Simulation summary

As measured, Bi2SeO5 (Aem2) has a volume of 15.91 Å³/atom (293 K, diffraction). rVV10 gives α-Bi2SeO5 (Aem2) a volume of 16.4 Å^3/atom.
SevenNet-l3i5 (machine-learned potential) gives Al4Cu5Pt (P3m1) (-1.2% biaxial strain in the (0001) plane) a volume of 13.7 Å^3/atom.
rVV10 predicts that Sc6SnTe10 (R-3m) has a volume of 31.1 Å^3/atom.
SevenNet-0 (machine-learned potential) predicts that PtBa2KO6 (P4/mmm) has a volume of 16.0 Å^3/atom.
WC gives K6AsBi (P-6m2) (-1% biaxial strain in the (10-10) plane) a volume of 39.8 Å^3/atom.
PBEsol gives Ni3Fe8Mn (Pmmm) a volume of 11.1 Å^3/atom.
r2SCAN gives Cu2Ca3O4Cl2 (I4/mmm) (+1% biaxial strain in the (100) plane) a volume of 14.6 Å^3/atom.
r2SCAN predicts that GaCuMg2Se4 (I-4) (at 6 GPa) has a volume of 22.0 Å^3/atom.
rVV10 gives CaPd2GeSi (P4/nmm) a volume of 19.0 Å^3/atom.
PBEsol gives Rh6NdGe4 (P-6m2) (at 4 GPa) a volume of 15.1 Å^3/atom.
r2SCAN gives Pt4Pd2Ge3 (Amm2) (-1% uniaxial strain along [010]) a volume of 15.3 Å^3/atom.
r²SCAN+D3(BJ) predicts that SbSe2 (C2/m) (+1% biaxial strain in the (001) plane) has a volume of 28.7 Å^3/atom.
PBEsol predicts that CaBaAsH (P6_3mc) has a volume of 27.1 Å^3/atom.
Experimentally, unstrained TaO2 (I41/a) has a volume of 11.31 Å³/atom (diffraction). PET-MAD-S 1.6 (machine-learned potential) gives rutile-type tantalum dioxide (+1.5% uniaxial strain along [100]) a volume of 11.7 Å^3/atom.
SevenNet-l3i5 (machine-learned potential) gives Ga3MnSr (Pm-3m) a volume of 21.5 Å^3/atom.
MACE-MPA-0 (machine-learned potential) gives CoIr4Ru3 (Amm2) (-1.5% uniaxial strain along [100]) a volume of 13.8 Å^3/atom.
optB88-vdW gives LiTaOsSn (F-43m) a volume of 16.1 Å^3/atom.
PET-OMat-S (machine-learned potential) predicts that Y2CuGe6 (Amm2) has a volume of 19.8 Å^3/atom.
Experimentally, Sr2FeWO6 (P21/c) has a volume of 12.57 Å³/atom (diffraction). PBEsol predicts that strontium iron tungstate (Fm-3m) (spins alternating (111) planes) has a volume of 11.5 Å^3/atom.
r2SCAN gives Li2VF6 (P-31m) a volume of 9.8 Å^3/atom.
PET-MAD-S 1.6+D3(BJ) (machine-learned potential) gives SiCl2F3I (Cmce) (at 2 GPa) a volume of 20.0 Å^3/atom.
LDA gives Sr3SnSe (Pm-3m) a volume of 36.4 Å^3/atom.
r2SCAN predicts that tetragonal Nb4N3 (+0.75% uniaxial strain along [110]) has a volume of 11.9 Å^3/atom.
vdW-DF3-opt2 gives stibine (Ama2) a volume of 17.7 Å^3/atom.
PBEsol predicts that Zn3Mg2Te2O3 (P1) has a volume of 17.1 Å^3/atom.
MACE-MPA-0 (machine-learned potential) gives Pt2Co2Ir (P4/n) a volume of 13.7 Å^3/atom.
HSE12 predicts that Mn4MgS3Se2 (R3m) (remark: not the ground state) has a volume of 24.2 Å^3/atom.
HSE06 predicts that W2Sc2BC2 (P1) has a volume of 13.3 Å^3/atom.
PBEsol gives Pd6Si (P4/mmm) (at 2 GPa) a volume of 14.6 Å^3/atom.
PBEsol gives Pb3Al2La2Ge (P3m1) (+1.6% uniaxial strain along [11-20]) a volume of 27.6 Å^3/atom.
r²SCAN+SOC predicts that SrGaBi2 (P4/mmm) has a volume of 29.9 Å^3/atom.
PBEsol predicts that LiFeBr2I2 (C2) (+0.75% biaxial strain in the (001) plane) has a volume of 33.9 Å^3/atom.